{"compound": "AmOBr", "space_group": "No. 129", "method": "DFT (r2SCAN)", "volume per atom [A^3/atom]": 21.7, "lab value": "volume = 20.20 Å³/atom (diffraction)"}
{"compound": "Ti2ZnO", "space_group": "Cmcm", "method": "SevenNet-0 (machine-learned potential)", "volume per atom [A^3/atom]": 12.6}